Crystal & Symmetry & Theory & Volume [Å³/atom] & measured \\
\hline
vacancy-ordered double perovskite Cs2TeCl6 & Fm-3m & r2SCAN & 32.6 & volume 31.65 Å³/atom (diffraction) \\